wurtzite CdSe by PBEsol on HSE06 bands + SOC → one-third of the trace of the electron mobility tensor at room temperature 707.6 cm² V⁻¹ s⁻¹, ab-plane electron mobility μ_e at room temperature 700.5 cm² V⁻¹ s⁻¹, 300 K electron mobility along the crystallographic c-axis 721.9 cm² V⁻¹ s⁻¹, mean electron mobility in the plane of strain at room temperature 711.2 cm² V⁻¹ s⁻¹, mobility of electrons along the normal to the strained plane at room temperature 700.5 cm² V⁻¹ s⁻¹, μ_h (300 K, directional average) 38.25 cm² V⁻¹ s⁻¹; vs experimental value: electron mobility = 650 cm²/(V s) (hexagonal (α)), electron mobility = 660 cm²/(V s) (300 K), electron mobility = 650 cm²/(V s) (295 K), hole mobility = 50 cm²/(V s) (300 K)
Ca2SSe in R-3m by PBEsol on HSE06 bands + SOC → one-third of the trace of the electron mobility tensor at room temperature 71.16 cm² V⁻¹ s⁻¹, ab-plane electron mobility μ_e at room temperature 71.04 cm² V⁻¹ s⁻¹, 300 K electron mobility along the crystallographic c-axis 71.39 cm² V⁻¹ s⁻¹, μ_h (300 K, directional average) 37.62 cm² V⁻¹ s⁻¹, hole mobility within the (001) plane at room temperature 43.87 cm² V⁻¹ s⁻¹, hole mobility μ_h along [001] at room temperature 25.11 cm² V⁻¹ s⁻¹